First-principles data

When Co3Ga (Cmcm) is calculated with PBEsol, the v_L (polycrystal) is 5.760 km s⁻¹, the shear sound speed (polycrystalline) is 2.817 km s⁻¹ and the θ_D from the mean sound velocity is 424.1 K.
We ran HSEsol+SOC on C2Ti3 (P-3m1) and found that its near-Fermi-level density of states (DOS, window half-width ≈ 0.2 eV) is 0.484 states/eV per atom.
We ran PBEsol on Al9Co2Sr (P6/mmm) and found that its calculated band gap is 0.00 eV. In the lab, it shows a band gap of 0 eV (a metal, no gap).
We ran mBJ on C2H8Cl2N4S2Zn (P-1) (remark: doubtful) and found that its orientationally averaged effective hole mass (harmonic average) is 5.259 m₀.
We ran PBEsol on Nb2TaN3 (I4/mmm) and found that its calculated density is 10.77 g/cc, its mean distance to the closest neighbouring atom is 2.162 angstrom, its unit-cell edge length a is 3.098 angstrom, its unit-cell parameter c is 13.14 angstrom and its average distance from the Ta site to its 6 nearest neighbors is 2.175 angstrom.
We ran optB88-vdW on AgAl3CuY3Zn (P-6) (remark: doubtful: it includes the strain energy of another functional's geometry) and found that its ΔE_f is -0.50 eV/atom.
We ran r2SCAN+rVV10 on Sb6SeSn3Te11 (Cm) and found that its unit-cell edge length a is 7.484 angstrom, its unit-cell parameter b is 12.96 angstrom, its unit-cell parameter c is 14.15 angstrom, its calculated density is 6.316 g/cc, its mean distance to the closest neighbouring atom is 3.021 angstrom and its lattice angle β of the conventional cell is 100.2 deg.
When AuSbTe2 (Cmmm) is calculated with PBEsol (remark: doubtful), the average electron speed at the Fermi level is 8.928 10⁵ m/s.
We ran r2SCAN-L on AsGePSnZn (P1) ((001) plane strained biaxially by +2%) and found that its calculated smallest direct gap is 0.393 eV.
When CuAlTe2 (copper aluminum ditelluride) (I-42d) ((001) plane strained biaxially by -1.5%) is calculated with HSE06, the cell volume per atom is 27.3 Å3/atom.
When C9H5N (P-1) ((001) plane strained biaxially by -1.5%) is calculated with r2SCANh, the calculated band gap is 3.55 eV.
We ran PET-OMat-S (machine-learned potential) on CuNiO2 (Pmmm) (-1% uniaxial strain parallel to [010]) and found that its cell volume per atom is 10.7 Å3/atom.